Calculated properties

We ran HSE12s on TaCu in Pm-3m and found that its density of states within about 0.2 eV of the Fermi energy is 0.272 states/eV per atom and its ⟨v_F⟩ is 4.208 10⁵ m/s. When Fe3RhSi4 in R3 is calculated with PBEsol+SOC, the density of states within about 0.2 eV of the Fermi energy is 0.764 states/eV per atom, the maximum spin magnetic moment on a single atom is 0.474 μ_B and the max. abs. orbital moment on a single atom is 0.011 μ_B. When rutile IrO2 is calculated with PBEsol, the density of states within about 0.2 eV of the Fermi energy is 0.468 states/eV per atom. When tetragonal HfFeAl5 in No. 123 (-3.6% equibiaxial strain in (110)) is calculated with LDA (remark: doubtful: the average over energy may be far from the value at the Fermi level itself, and can even change the other way), the density of states within about 0.2 eV of the Fermi energy is 0.372 states/eV per atom. When tetragonal Fe4Ir in No. 87 (+1.2% equibiaxial strain in (100)) is calculated with r²SCAN, the density of states within about 0.2 eV of the Fermi energy is 0.486 states/eV per atom, the spin polarization P close to the Fermi level is 6.73 % and the maximum spin magnetic moment on a single atom is 2.819 μ_B. When cubic Cr6SnP in No. 200 is calculated with HSE06, the density of states within about 0.2 eV of the Fermi energy is 0.538 states/eV per atom, the elastic stiffness coefficient c11 is 110.7 GPa, the elastic stiffness coefficient c12 is 243.5 GPa and the elastic stiffness coefficient c44 is 73.12 GPa. We ran PBEsol on trigonal Ag2SnSTe2 in No. 156 (in the In2SnSTe2 lattice) and found that its density of states within about 0.2 eV of the Fermi energy is 0.775 states/eV per atom. When YN2 in Fm-3m is calculated with r²SCAN, the density of states within about 0.2 eV of the Fermi energy is 1.159 states/eV per atom and the ⟨v_F⟩ is 3.765 10⁵ m/s. When hexagonal Ta4SnC2Se in No. 187 is calculated with AM05, the density of states within about 0.2 eV of the Fermi energy is 0.381 states/eV per atom. We ran PBEsol on orthorhombic MoPSb in No. 36 (-1.6% equibiaxial strain in (100)) and found that its density of states within about 0.2 eV of the Fermi energy is 0.239 states/eV per atom, its E_strained − E_unstrained is 8.661 meV atom⁻¹ and its mean in-plane stress σ_∥ (positive = tensile) is -4.948 GPa. When tetragonal Ga3BiTe2 in No. 139 is calculated with LAK, the density of states within about 0.2 eV of the Fermi energy is 0.368 states/eV per atom. When monoclinic La4PtPS2 in No. 10 is calculated with HSE06, the density of states within about 0.2 eV of the Fermi energy is 0.510 states/eV per atom. We ran r²SCAN on gamma-FeSi2 (+0.5% equibiaxial strain in (111)) and found that its density of states within about 0.2 eV of the Fermi energy is 0.846 states/eV per atom, its ⟨v_F⟩ is 4.225 10⁵ m/s, its E_strained − E_unstrained is 0.481 meV atom⁻¹ and its mean in-plane stress σ_∥ (positive = tensile) is 1.165 GPa. When NiAg4Al5 in P3m1 (-1% biaxial strain in the (0001) plane) is calculated with r²SCAN, the density of states within about 0.2 eV of the Fermi energy is 0.349 states/eV per atom, the E_strained − E_unstrained is 1.958 meV atom⁻¹ and the mean in-plane stress σ_∥ (positive = tensile) is -1.877 GPa. When NiAs-type NbS (+1.5% [1-100] uniaxial strain) is calculated with PBEsol, the density of states within about 0.2 eV of the Fermi energy is 0.652 states/eV per atom, the ⟨v_F⟩ is 5.245 10⁵ m/s, the E_strained − E_unstrained is 1.546 meV atom⁻¹ and the σ (uniaxial, tension positive) is 2.399 GPa. When Y2Cr2CSi2 in C2/m is calculated with PBEsol, the density of states within about 0.2 eV of the Fermi energy is 0.405 states/eV per atom. We ran MS-PBEl on Cr3Ni in Pm-3n (+1% biaxial strain in the (001) plane) and found that its density of states within about 0.2 eV of the Fermi energy is 1.424 states/eV per atom, its E_strained − E_unstrained is 3.734 meV atom⁻¹ and its mean in-plane stress σ_∥ (positive = tensile) is 5.259 GPa. We ran LDA on hexagonal Cu3Ge in No. 194 and found that its density of states within about 0.2 eV of the Fermi energy is 0.263 states/eV per atom. We ran HSE12s on trigonal Co3Pd2Fe3 in No. 156 and found that its density of states within about 0.2 eV of the Fermi energy is 0.372 states/eV per atom, its spin polarization P close to the Fermi level is -43.24 % and its maximum spin magnetic moment on a single atom is 3.488 μ_B. We ran r²SCAN on monoclinic Mg2B3 in No. 12 and found that its density of states within about 0.2 eV of the Fermi energy is 0.398 states/eV per atom. When monoclinic Sr2Fe2BiPN in No. 8 is calculated with HSE06, the density of states within about 0.2 eV of the Fermi energy is 0.152 states/eV per atom, the spin polarization P close to the Fermi level is 36.06 % and the maximum spin magnetic moment on a single atom is 2.920 μ_B. When NiGe2SeTe2 in I4/mmm (on the lattice of SnGe2SeTe2) is calculated with PBEsol, the density of states within about 0.2 eV of the Fermi energy is 0.685 states/eV per atom. We ran PBEsol on trigonal Nb4Ru2Mo3 in No. 164 and found that its density of states within about 0.2 eV of the Fermi energy is 0.656 states/eV per atom. When tetragonal UPt2Si2 in No. 129 is calculated with OFR2, the density of states within about 0.2 eV of the Fermi energy is 0.983 states/eV per atom, the spin polarization P close to the Fermi level is 53.43 % and the maximum spin magnetic moment on a single atom is 2.016 μ_B. In the lab, it shows an ordered moment of 1.93 μB (tetragonal CaBe2Ge2-type, single crystal, for U, 2.3 K, unpolarized neutron diffraction). When tetragonal Pd2CuGa in No. 123 (-1.6% equibiaxial strain in (001)) is calculated with PBEsol, the density of states within about 0.2 eV of the Fermi energy is 0.191 states/eV per atom, the E_strained − E_unstrained is 4.160 meV atom⁻¹ and the mean in-plane stress σ_∥ (positive = tensile) is -3.050 GPa. We ran WC on rhombohedral In3Ga2AsSb4 in No. 160 (-0.5% equibiaxial strain in (0001)) and found that its density of states within about 0.2 eV of the Fermi energy is 0.038 states/eV per atom, its E_strained − E_unstrained is 0.460 meV atom⁻¹ and its mean in-plane stress σ_∥ (positive = tensile) is -0.495 GPa. We ran r²SCAN on tetragonal Ni5FeCo4 in No. 123 and found that its density of states within about 0.2 eV of the Fermi energy is 0.887 states/eV per atom, its spin polarization P close to the Fermi level is -70.36 % and its maximum spin magnetic moment on a single atom is 3.104 μ_B. We ran BLYP on tetragonal MgPdAu6 in No. 139 (-2.4% equibiaxial strain in (001)) and found that its density of states within about 0.2 eV of the Fermi energy is 0.277 states/eV per atom. When MnP-type WP in Pnma (+1.8% shear strain between [001] and [100]) is calculated with PBEsol, the density of states within about 0.2 eV of the Fermi energy is 0.405 states/eV per atom, the E_strained − E_unstrained is 2.783 meV atom⁻¹ and the σ_shear is 3.410 GPa. We ran PBEsol on orthorhombic MnAlB in No. 65 and found that its density of states within about 0.2 eV of the Fermi energy is 0.496 states/eV per atom, its Hill shear modulus is 65.90 GPa, its modulus of elasticity (Hill average) is 175.9 GPa, its Poisson's ratio from the Hill-averaged bulk and shear moduli is 0.335, its polycrystalline longitudinal elastic wave velocity v_l is 7.467 km s⁻¹ and its polycrystalline shear wave velocity is 3.724 km s⁻¹. We ran r²SCAN on L12 TaCo3 (+1.5% [111] uniaxial strain) and found that its density of states within about 0.2 eV of the Fermi energy is 0.728 states/eV per atom, its ⟨v_F⟩ is 2.893 10⁵ m/s, its E_strained − E_unstrained is 3.615 meV atom⁻¹ and its σ (uniaxial, tension positive) is 6.675 GPa. When LiAg3 in Pm-3m is calculated with HSE06 (remark: doubtful), the density of states within about 0.2 eV of the Fermi energy is 0.291 states/eV per atom.